DFT results

Formula	Space group	Case	measured	Functional	Remark	Result
CsKMn₂F₈ (cesium potassium manganese fluoride)	P4/n	-	-	r2SCAN	-	net magnetization 0.67 μB/atom
rocksalt BAs	-	-	-	GFN1-xTB (tight binding)	-	electronic DOS in a window of about ±0.2 eV centered on the Fermi energy 0.369 states/eV per atom; mean Fermi speed 11.12 10⁵ m/s; E − EZB 905.4 meV atom⁻¹
Pb2ZnF6	I4/mmm	-	-	rVV10	-	average electron effective mass 0.83 m_e
Ag2B3	P63/mmc	-	-	PBE	doubtful	electronic DOS in a window of about ±0.2 eV centered on the Fermi energy 0.346 states/eV per atom
Pt₅Al₃ intermetallic	Pbam	-2.4% biaxial strain in the (001) plane	-	PBE	-	electronic DOS in a window of about ±0.4 eV centered on the Fermi energy 0.287 states/eV per atom
WMoTe₄ (tungsten molybdenum telluride)	-	2D sheet	-	PBE	-	mean in-plane stiffness (2D Young's modulus) 82.04 N/m
rocksalt SnSb	Fm-3m	+1% uniaxial strain along [111]	unstrained SnSb (Fm-3m): volume = 28.79 Å³/atom (diffraction)	LDA	-	volume per atom 27.6 Å^3/atom
HfSSe	P3m1	-	-	PBE+D3(BJ)	-	volume per atom 22.9 Å^3/atom